DFT results

When B2 YRh (space group Pm-3m, #221) is calculated with r²SCAN (remark: doubtful), the density of states within about 0.2 eV of the Fermi level is 0.496 states/eV per atom and the mean Fermi velocity is 5.247 10⁵ m/s. When trigonal MnCoAsCl (space group P3m1, #156) (under an applied pressure of 4 GPa) is calculated with AM05, the density of states within about 0.2 eV of the Fermi level is 0.712 states/eV per atom, the mean Fermi velocity is 2.283 10⁵ m/s, the spin polarisation near the Fermi level is -18.04 % and the largest spin moment on one atom is 2.689 μB. When YSc (space group P-6m2) (+1.5% uniaxial strain along [0001]) is calculated with GGA-PBEsol, the density of states within about 0.2 eV of the Fermi level is 1.976 states/eV per atom, the mean Fermi velocity is 2.486 10⁵ m/s, the energy relative to the unstrained cell is 1.861 meV/atom and the uniaxial stress, positive in tension is 1.196 GPa. We ran GGA-PBE on orthorhombic NiCuAl2 (space group Imm2, #44) (ε_[001] = -0.5%, uniaxial) and found that its density of states within about 0.2 eV of the Fermi level is 0.381 states/eV per atom and its mean Fermi velocity is 6.647 10⁵ m/s. When orthorhombic HFeS2 (space group Cmcm, #63) is calculated with r²SCAN (remark: doubtful), the density of states within about 0.2 eV of the Fermi level is 0.734 states/eV per atom. When NiAs-type NiSb (+2% [0001] uniaxial strain, lateral dimensions fixed) is calculated with DFT-LDA, the density of states within about 0.2 eV of the Fermi level is 0.472 states/eV per atom, the mean Fermi velocity is 6.431 10⁵ m/s, the energy relative to the unstrained cell is 3.836 meV/atom and the uniaxial stress, positive in tension is 4.100 GPa. We ran GGA-PBE on delta-AuSn and found that its density of states within about 0.2 eV of the Fermi level is 0.341 states/eV per atom and its mean Fermi velocity is 11.35 10⁵ m/s. When L12 Au3Cu (ε_[001] = +1%, uniaxial) is calculated with r²SCAN (remark: doubtful), the density of states within about 0.2 eV of the Fermi level is 0.318 states/eV per atom. We ran PW91 on cubic LaFeO3 (space group Pm-3m, #221) and found that its density of states within about 0.2 eV of the Fermi level is 0.443 states/eV per atom, its spin polarisation near the Fermi level is -56.94 % and its largest spin moment on one atom is 2.573 μB. Experiment gives LaFeO3 (orthorhombic perovskite, Pnma) an ordered moment of 4.6 μB (for Fe). When Sr2TiNbO6 (space group P4/mmm) (on the lattice of Sr2ZrNbO6) is calculated with GGA-PBEsol, the density of states within about 0.2 eV of the Fermi level is 0.224 states/eV per atom. We ran GGA-PBE on cubic CaCuH3 (space group Pm-3m, #221) and found that its density of states within about 0.2 eV of the Fermi level is 0.037 states/eV per atom. When inverse Heusler Mn2CoGe (space group F-43m, #216) (ε_[001] = -0.5%, uniaxial) is calculated with GGA-PBEsol (remark: doubtful), the density of states within about 0.2 eV of the Fermi level is 0.835 states/eV per atom, the mean Fermi velocity is 1.234 10⁵ m/s, the spin polarisation near the Fermi level is 97.01 %, the largest spin moment on one atom is 2.647 μB, the energy relative to the unstrained cell is 0.106 meV/atom and the uniaxial stress, positive in tension is -0.618 GPa. We ran WC on monoclinic Ta3W4Ag (space group Pm, #6) and found that its density of states within about 0.2 eV of the Fermi level is 0.721 states/eV per atom. We ran DFT-LDA on rhombohedral Sb ([0001], [1-100] shear strain component = +4.5%) (remark: doubtful: the k-mesh, or the interpolation on it, may be too coarse) and found that its density of states within about 0.2 eV of the Fermi level is 0.097 states/eV per atom. We ran TPSS on orthorhombic TiW (space group Cmmm, #65) (+0.8% equibiaxial strain in (010)) and found that its density of states within about 0.2 eV of the Fermi level is 1.403 states/eV per atom and its mean Fermi velocity is 3.939 10⁵ m/s. We ran GGA-PBEsol on tetragonal LiRu2Tl (space group I4/mmm, #139) and found that its density of states within about 0.2 eV of the Fermi level is 1.318 states/eV per atom, its mean Fermi velocity is 3.669 10⁵ m/s, its spin polarisation near the Fermi level is -3.29 % and its largest spin moment on one atom is 0.689 μB.